Compound	Space group	Case	Theory	Remark	Result	observed
WSnS5	C2	+4.5% [010]/[100] shear strain	DFT (PBE)	doubtful: the cells may differ in a second way, such as a distortion that only some of them made, so their differences needn't come from the stated change	m_h* (harmonic average over directions) 0.951 m_e	-
Fe3Co2Ni	P-3m1	-	optB86b-vdW	-	near-Fermi-level density of states (DOS, window half-width ≈ 0.2 eV) 1.220 states/eV per atom; spin polarization ratio near the Fermi energy -77.63 %; largest on-site spin moment 2.638 μB	-
La2SbF2Cl	P4mm	-	DFT (PBE)	without LO-TO splitting	highest optical phonon frequency at Γ 267 cm^-1	-
AgCd2FeO4	P2/m	-	SCAN	-	near-Fermi-level density of states (DOS, window half-width ≈ 0.2 eV) 0.142 states/eV per atom; spin polarization ratio near the Fermi energy 9.00 %; largest on-site spin moment 4.003 μB	-
AuTm	Pm-3m	-	PBE+D3+U	-	net magnetization 0.73 μB/atom	-
InBi2SbTe6	-	2D form, biaxial in-plane strain ε = +2%	HSE06 hybrid DFT	-	calculated band gap 1.02 eV	-
MnP-type PtGe	Pnma	(001) plane strained biaxially by +0.5%	DFT (PBEsol)	-	largest Ge–ligand distance in the first coordination shell 2.671 Å; strain along the (001) plane normal -0.558 %	-
NbWS2Se2	-	sheet	DFT (PBE)	-	near-Fermi-level density of states (DOS, window half-width ≈ 0.2 eV) 0.612 states/eV per atom	-
Al4PN2Sb	Pmm2	-	PET-OMat-S (machine-learned potential)	without LO-TO splitting	highest optical phonon frequency at Γ 570 cm^-1	-
NbP	I4_1md	-	DFT-LDA	without LO-TO splitting	highest optical phonon frequency at Γ 399 cm^-1	highest zone-centre phonon = 389.2 cm⁻¹ (non-centrosymmetric body-centred tetragonal (NbAs type), single crystal, 300 K, polarized micro-Raman)
EuNd2Se4	I-42d	-	PBE+U	-	a-axis lattice constant 9.041 Å; cell parameter along the c axis 9.022 Å	-
Mg4CdZnO6	P2/m	-	DFT (PBEsol)	-	minimum distance from Zn to its nearest neighbors 2.181 Å; largest Zn–ligand distance in the first coordination shell 2.223 Å	-